Within PBE+D3(BJ)+U, LaCeBr6 (space group P-6) (+2% uniaxial strain along [11-20]) is found to have a largest spin moment on one atom of 0.990 μB.
Fe3AsO7 (space group R3m) (spins ferromagnetic) was studied in rSCAN, where its largest spin moment on one atom equals 4.093 μB.
Experimentally, unstrained H2NiO2 (beta, brucite type, P-3m1) has an ordered moment of 2 μB (powder, for Ni, neutron diffraction). Within rev-vdW-DF2, H2NiO2 (space group P-3m1) (-0.75% biaxial strain in the (0001) plane) is found to have a largest spin moment on one atom of 1.586 μB, an energy relative to the unstrained cell of 0.754 meV/atom and a mean in-plane stress, positive in tension of -1.661 GPa.
Rb2Ni6O7 (space group Pnnm) was studied in PBE+U, where its largest spin moment on one atom equals 1.770 μB.
In experiments on MnAl2O4 (Fd-3m), the ordered moment is 3.91 μB (cubic, for Mn, 4.2 K). manganese aluminate spinel (space group Fd-3m) was studied in PBE+U, where its largest spin moment on one atom equals 4.570 μB.
Within PBE+U, LiNiPtO4 (space group Pmc2_1) is found to have a largest spin moment on one atom of 1.690 μB.
In the lab, unstrained Ba2LaRuO6 (P-1) shows an ordered moment of 1.96 μB (powder, for Ru, neutron diffraction). Within HSE06@PBE, Ba2LaRuO6 (space group P-1) (-1% uniaxial strain along [100]) is found to have a largest spin moment on one atom of 1.988 μB.
TlMn7O12 (space group Im-3) was studied in DFT-r2SCAN, where its largest spin moment on one atom equals 3.850 μB.
Within revTPSS, Pb2CoZnSe4 (space group P4/mmm) (remark: doubtful) is found to have a largest spin moment on one atom of 1.366 μB.
Within DFT (LDA), MgCd2CoO4 (space group P3m1) (remark: not the ground state) is found to have a largest spin moment on one atom of 2.585 μB.
Rb3VO3F2 (space group Fmm2) was studied in DFT-r2SCAN, where its largest spin moment on one atom equals 0.000 μB.
Within DFT-r2SCAN, Mg2CoBiO6 (space group Cmcm) is found to have a largest spin moment on one atom of 2.350 μB.